{"compound": "1T-palladium ditelluride", "system": "sulfur at the tellurium position, 1 of 36 replaced", "method": "r²SCAN", "mean distance from the doped site to its 3 nearest neighbours [Å]": 2.499, "change in volume per atom [%]": -0.643}
{"compound": "Nb12Al13Co", "space_group": "P2/m", "system": "distant dopant pair", "method": "HSEsol", "remark": "doubtful: it includes the strain energy of another functional's geometry", "interaction energy of the pair (negative for attraction) [eV]": 0.255}
{"compound": "LaAuAs", "space_group": "P63/mmc", "system": "(11-20) slab, thickness t = 4.4 Å", "method": "HSE", "density of states within about 0.2 eV of the Fermi level [states/eV per atom]": 0.413}
{"compound": "ordered GaTe0.5S0.5", "space_group": "P-3m1", "system": "2D sheet, 4 monolayers", "method": "rev-vdW-DF2", "electron effective mass [electron masses]": 0.13}
{"compound": "Co4PdNi", "space_group": "P-6m2", "system": "neutral Pd vacancy, 54-atom cell", "method": "MVS", "remark": "doubtful", "net spin moment of the cell [μB]": 75.65}
{"compound": "ordered Mg0.25Zn0.75O", "space_group": "Pm", "system": "nitrogen at the oxygen position (site 4 of 4), 6.25% N doping", "experimental value": "Mg0.25Zn0.75O (alloy, wurtzite, P63mc): band gap = 3.8 eV (film, 300 K, optical absorption)", "method": "HSE", "remark": "doubtful", "calculated widest gap near the Fermi level [eV]": 1.526}
{"compound": "Rb2Tl4TaNbSe8", "space_group": "P-42m", "method": "GGA-PBEsol", "volume [Å³ per atom]": 31.3}
{"compound": "Nb8CN3", "space_group": "P-3m1", "system": "neutral C-on-N antisite (site 2 of 2), 48-atom cell", "method": "optPBE-vdW", "density of states within about 0.4 eV of the Fermi level [states/eV per atom]": 0.435}